First-principles data

Crystal & Symmetry & Theory & Remark & Result & observed \\
\hline
SrAu2In6 & P4/mmm & r2SCAN & - & volume 25.4 Å³/atom & - \\
HgAu$_{2}$Te$_{2}$ & C2/m, no. 12 & r²SCAN+rVV10 & - & energy above hull 69 meV/atom; cohesive energy 2.70 eV/atom; density 9.76 g/cm³; formation energy with spin-orbit coupling -0.009 eV/atom & - \\
triclinic Ca2TiMoO6 & P-1, triclinic & r²SCAN+U & - & gap slope with pressure -5.1 meV/GPa; computed gap slope with log volume 0.94 eV; computed least direct gap slope with log volume 0.38 eV; log moment slope with log volume 0.18; hydrostatic bulk modulus 185 GPa & - \\
LiSrBS$_{3}$ & Pnma, no. 62 & HSE06 & - & computed least direct gap 3.46 eV; computed band gap with spin-orbit coupling 3.42 eV & - \\
CoFeV$_{4}$O$_{12}$ & P1, no. 1 & r²SCAN+U & - & bulk modulus 63 GPa & - \\
Hf$_{2}$TiNi$_{3}$ & Pmmn, no. 59 & r2SCAN & - & plasma frequency 3.56 eV; rms Fermi velocity 3.46 ×10⁵ m/s; resistivity times mean free path 14.6 ×10⁻¹⁶ Ω m²; lowest plasma frequency 2.13 eV; highest plasma frequency 4.99 eV; resistivity times mean free path along best axis 7.40 ×10⁻¹⁶ Ω m² & - \\
PbCoHBP$_{2}$O$_{9}$ & P-1, no. 2 & r²SCAN+U & - & volume 11.3 Å³/atom & volume 11.18 Å³/atom (293 K, diffraction) \\
Li2CuO2F & C2/m & r²SCAN shifted to the HSE06 gap & - & computed onset above band gap 0.44 eV; onset of direct absorption at 10 per μm 3.40 eV; direct absorption at 589 nm 0.00 per μm; efficiency of an ideal solar cell 0.5 μm thick by direct absorption 4.1 % & - \\
Ba$_{3}$CaSn$_{3}$ & Cmcm, no. 63 & r2SCAN & - & plasma frequency 0.79 eV; rms Fermi velocity 2.94 ×10⁵ m/s; resistivity times mean free path 244 ×10⁻¹⁶ Ω m²; lowest plasma frequency 0.54 eV; highest plasma frequency 1.08 eV; resistivity times mean free path along best axis 134 ×10⁻¹⁶ Ω m² & - \\
WP$_{2}$ & C2/m, no. 12 & r2SCAN & - & interband ε2 (0.5 eV) 20; interband ε2 (0.75 eV) 27; interband ε2 (1 eV) 17; interband ε2 (1.25 eV) 12; interband ε2 (1.5 eV) 10; interband ε2 (2 eV) 12 & - \\
MgBe$_{2}$Se$_{3}$ & Cc, no. 9 & r2SCAN & - & elastic constant (C11) 123 GPa; elastic constant (C12) 46.8 GPa; elastic constant (C13) 33.3 GPa; elastic constant (C22) 125 GPa; elastic constant (C23) 37.5 GPa; elastic constant (C33) 122 GPa & - \\
CaRu$_{2}$Al$_{10}$ & Cmcm, no. 63 & r2SCAN & - & mean interband ε2 from 800 to 2500 nm 31 & - \\
LaMg$_{2}$Ga$_{2}$ & I4/mmm, no. 139 & r2SCAN & - & elastic constant (C11) 108 GPa; elastic constant (C12) 33.8 GPa; elastic constant (C13) 35.5 GPa; elastic constant (C33) 104 GPa; elastic constant (C44) 55.3 GPa; elastic constant (C66) 48.2 GPa & - \\
Ba$_{2}$Ge & Pnma, no. 62 & r2SCAN & - & electron mass (along b) 0.23 m_e; electron mass (along a) 0.31 m_e; electron mass (along c) 0.75 m_e & - \\
Ra$_{2}$SrUO$_{6}$ & P2$_{1}$/c, no. 14 & r2SCAN & - & field gradient Vzz (Ra) -15.2 ×10²¹ V/m²; field gradient's asymmetry (Ra) 0.08; field gradient Vzz (Sr) -1.44 ×10²¹ V/m²; field gradient's asymmetry (Sr) 0.83; quadrupole coupling size (Sr) 10.6 MHz; highest NQR line (Sr) 1.67 MHz & - \\
Ba2Pt6AsP & R-3m & r2SCAN & metallic, and in good metals electrons carry most of the heat & bulk over shear modulus 3.67; longitudinal sound speed 3.72 km/s; transverse sound speed 1.66 km/s; mean sound speed 1.88 km/s; Debye temperature 203 K; minimum lattice thermal conductivity 0.52 W/(m K) & - \\
Sr3IrO6 & P1 & HSE06 & - & computed band gap 1.92 eV & - \\
NaHAt & P-1, no. 2 & HSE06 & - & computed band gap 4.13 eV & - \\
Ag$_{2}$Nb$_{4}$O$_{7}$(SeO$_{3}$)$_{4}$ & P-1, no. 2 & r2SCAN & - & electrons per atom (filled shells, O 2p) 4.8; band centre from the valence band top (filled shells, O 2p) -3.49 eV & - \\
YIrBi & P-62m, no. 189 & r2SCAN & - & reflectance (450 nm) 49 %; reflectance (550 nm) 40 %; reflectance (633 nm) 42 %; reflectance (650 nm) 42 % & - \\
NiZn$_{5}$ & P-62m, no. 189 & r2SCAN & - & formation energy -0.12 eV/atom & - \\
K2ThO3 & C2/m & r²SCAN + spin-orbit coupling & - & valence spin splitting 0.00 meV; valence spin splitting coefficient α 0.00 eV Å; conduction spin splitting 0.00 meV; conduction spin splitting coefficient α 0.00 eV Å & - \\
La$_{6}$SeS$_{5}$ & C2/m, no. 12 & r²SCAN+rVV10 & - & nearest neighbours (La–S) 2.89 Å; nearest neighbours (La–Se) 3.02 Å & - \\
SrCa$_{2}$MgAu$_{4}$ & R-3m, no. 166 & r2SCAN & - & mean Bader charge (Sr) 1.38 e; mean Bader charge (Ca) 1.39 e; mean Bader charge (Mg) 1.53 e; mean Bader charge (Au) -1.42 e & - \\